| compound | symmetry | system | measured | theory | result |
|---|---|---|---|---|---|
| GaAl₄P₄Sb | Cm, no. 8 | - | - | r2SCAN | a-axis lattice constant 6.859 Å; lattice parameter b 3.960 Å; c 16.41 Å |
| Rb2NiS2 | - | (010) film, about 11 Å thick (on the ordered crystal's own axes) | - | PBEsol | a-axis lattice constant 3.437 Å; lattice parameter b 9.770 Å; mean nearest-neighbor separation 2.602 Å; vertical height h between the lowest and highest atoms 9.697 Å |
| low-temperature orthorhombic lanthanum copper oxide | - | bismuth substituting for copper, substitution level 1/4 | - | r2SCAN | a-axis lattice constant 5.705 Å; lattice parameter b 12.97 Å; c 5.816 Å; average bond length at the dopant site (4 nearest neighbors) 2.281 Å; change in cell volume per atom 12.95 % |
| ZrCuGeAs | P4/nmm, no. 129 | nickel substituting for copper, substitution level 1/8 | - | r2SCAN | a-axis lattice constant 3.712 Å; c 9.613 Å; average bond length at the dopant site (8 nearest neighbors) 2.545 Å; change in cell volume per atom -0.568 % |
| 3R-copper(I) gallium oxide | - | beryllium substituting for copper, Be doping level: 14.3% | - | r2SCAN | a-axis lattice constant 3.004 Å; c 16.98 Å; average bond length at the dopant site (2 nearest neighbors) 1.515 Å; change in cell volume per atom 0.750 % |
| Mg₂AgInS₄ | I4̄2m, no. 121 | antimony substituting for magnesium, substitution level 1/10 | - | r2SCAN | a-axis lattice constant 5.801 Å; c 11.46 Å; average bond length at the dopant site (4 nearest neighbors) 2.730 Å; change in cell volume per atom 2.065 % |
| Sc₅Sb₃S | P6₃/mcm, no. 193 | indium substituting for scandium (8-fold site), In doping level: 3.33% | - | r2SCAN | a-axis lattice constant 8.487 Å; c 6.185 Å; average bond length at the dopant site (8 nearest neighbors) 3.098 Å; change in cell volume per atom 0.688 % |
| MnP-type palladium monosilicide | - | cobalt substituting for palladium, substitution level 1/16 | - | r2SCAN | a-axis lattice constant 5.556 Å; lattice parameter b 3.425 Å; c 6.116 Å; average bond length at the dopant site (10 nearest neighbors) 2.579 Å; change in cell volume per atom -1.427 % |
| ZrNi₄In | F4̄3m, no. 216 | - | - | r2SCAN | a-axis lattice constant 6.861 Å |
| BeCdSe2 | Pmn21 | B substituting for Be, 1 in 8 | - | r2SCAN | a-axis lattice constant 3.879 Å; lattice parameter b 8.217 Å; c 5.567 Å; average bond length at the dopant site (4 nearest neighbors) 2.125 Å; change in cell volume per atom -0.439 % |
| TlCdCrCl₆ | P312, no. 149 | - | - | HSE06 | a-axis lattice constant 6.563 Å; c 7.122 Å; D_calc 3.635 g/cm^3; mean nearest-neighbor separation 2.493 Å; shortest nearest-neighbor distance 2.362 Å |
| Ba₄RhAs | P1̄, no. 2 | - | - | PBEsol | a-axis lattice constant 4.570 Å; lattice parameter b 8.037 Å; D_calc 4.324 g/cm^3; mean nearest-neighbor separation 3.069 Å; mean separation ⟨d⟩ between arsenic and its 6 closest neighbors 3.181 Å |
| monoclinic double perovskite Sr₂CaMoO₆ | - | - | a = 5.762 Å (295 K, neutron powder diffraction, on the paper's own axes) | r2SCAN | a-axis lattice constant 5.749 Å; lattice parameter b 5.870 Å; c 9.979 Å |
| MnZn3Te4 | P-42m | - | - | PBEsol | a-axis lattice constant 6.104 Å; c 6.077 Å |
| bcc indium metal | - | substitutional lanthanum atom, substitution level 1/32 | - | r2SCAN | a-axis lattice constant 3.761 Å; average bond length at the dopant site (8 nearest neighbors) 3.418 Å; change in cell volume per atom -0.414 % |
| HgZnSTe | P2, no. 3 | - | - | r²SCAN+D3(BJ) | a-axis lattice constant 7.257 Å; lattice parameter b 4.209 Å; c 9.554 Å; β angle of the conventional unit cell 91.62 ° |
| In₂CrAlO₆ | R3, no. 146 | silicon substituting for aluminum, substitution level 1/4 | - | r2SCAN | a-axis lattice constant 5.206 Å; c 13.51 Å; average bond length at the dopant site (6 nearest neighbors) 1.830 Å; change in cell volume per atom -0.018 % |
| Pd₂AuCu₉ | P4/mmm, no. 123 | - | - | r2SCAN | a-axis lattice constant 3.699 Å; c 11.04 Å |
| AgIn₂Te₃I | P1, no. 1 | - | - | PBEsol | a-axis lattice constant 4.443 Å; lattice parameter b 7.622 Å; c 7.818 Å |
| chalcopyrite silver selenogallate | - | - | a = 5.97 Å (chalcopyrite, X-ray diffraction) | HSE06 | a-axis lattice constant 6.028 Å; c 11.06 Å |
| Mn₂CoAl | F4̄3m, no. 216 | zirconium substituting for manganese (next to 4 Co and 4 Mn), substitution level 1/16 | - | r2SCAN | a-axis lattice constant 5.959 Å; average bond length at the dopant site (8 nearest neighbors) 2.631 Å; change in cell volume per atom 2.670 % |
| FePd₉Ag₂ | P4/mmm, no. 123 | gold substituting for silver, substitution level 1/4 | - | r2SCAN | a-axis lattice constant 3.930 Å; c 11.74 Å; average bond length at the dopant site (12 nearest neighbors) 2.802 Å; change in cell volume per atom 0.092 % |
| InGaTe2 | P3m1 | Tl substituting for In (site 1 of 4), 25% Tl | - | HSE06+D3 | a-axis lattice constant 4.200 Å; average bond length at the dopant site (4 nearest neighbors) 2.796 Å; change in cell volume per atom 0.249 % |
| Ti₄Al | C2/c, no. 15 | - | - | r2SCAN | a-axis lattice constant 7.156 Å; lattice parameter b 13.26 Å; c 4.464 Å |
| Sc₃InO₆ | R3̄, no. 148 | - | - | r2SCAN | a-axis lattice constant 5.426 Å; c 15.05 Å |
| D024 TiPt₃ | - | - | a = 5.52, c = 9.029 Å (D0_24, Ni3Ti type) | PBEsol | a-axis lattice constant 5.520 Å; c 8.990 Å |
| Sc₇NiCl₁₂ | R3̄, no. 148 | - | - | r2SCAN | a-axis lattice constant 13.26 Å; c 9.091 Å |
| ScPd₈ | C2/m, no. 12 | - | - | r2SCAN | a-axis lattice constant 9.233 Å; lattice parameter b 8.356 Å; c 3.930 Å; D_calc 10.84 g/cm^3; mean nearest-neighbor separation 2.778 Å; mean separation ⟨d⟩ between scandium and its 12 closest neighbors 2.781 Å |
| Sc₃In₃AlN₇ | R3m, no. 160 | yttrium substituting for scandium (site 1 of 3), substitution level 1/9 | - | r2SCAN | a-axis lattice constant 3.213 Å; c 54.67 Å; average bond length at the dopant site (6 nearest neighbors) 2.332 Å; change in cell volume per atom 1.396 % |
| Cd₃S₂Se | Fdd2, no. 43 | - | - | HSE06 | a-axis lattice constant 8.445 Å; lattice parameter b 25.34 Å; c 11.94 Å; D_calc 4.997 g/cm^3; mean nearest-neighbor separation 2.566 Å; shortest nearest-neighbor distance 2.546 Å |
| A15 Mo3Si | Pm-3n | Pt substituting for Si, 1 in 8 | - | PBEsol | a-axis lattice constant 4.875 Å; average bond length at the dopant site (12 nearest neighbors) 2.758 Å; change in cell volume per atom 0.831 % |
| MnPd6Ni | P4/mmm | Ag substituting for Pd (next to 2 Mn, 2 Ni and 8 Pd), 1 in 24 | - | r2SCAN | a-axis lattice constant 3.871 Å; c 7.774 Å; average bond length at the dopant site (12 nearest neighbors) 2.759 Å |